DFT results

Compound	Symmetry	Functional	Volume [Å³ per atom]	measured
Y2Mg2In	I4/mmm	r2SCAN meta-GGA	26.1	-
BaPb2	#164	r²SCAN+rVV10	37.1	-
Y5AlGe2	Cmcm	r2SCAN meta-GGA	26.0	-
ZnMoN2	#194	HSE06 hybrid DFT	9.8	-
NaCu2P2	I4/mmm	GGA-PBE	15.3	-
zirconium trihydride	#194	r2SCAN meta-GGA	7.6	-
lithium zinc germanate	#36	r2SCAN meta-GGA	10.7	-
TbFe2B2	I4/mmm	r2SCAN meta-GGA	12.0	-
MgPtBi	#216	r²SCAN+rVV10	22.2	-
Cs3ScI6	Fm-3m	r²SCAN+rVV10	51.9	-
cadmium(II) chloride	#58	r²SCAN+rVV10	24.3	CdCl2 (R-3m): volume 24.94 Å³/atom (diffraction)
Sr4Pt4GeP3	R3	r2SCAN meta-GGA	22.4	-